Calculated properties

[DFT-PBE] AsI₃P₃Sb₃, freestanding sheet: formation enthalpy = -0.05 eV per atom
[DFT-PBE] wurtzite InP (P63mc): formation enthalpy = -0.23 eV per atom; vs experiment: InP (F-43m): formation enthalpy -70.2 kJ/mol (298 K, tin solution calorimetry)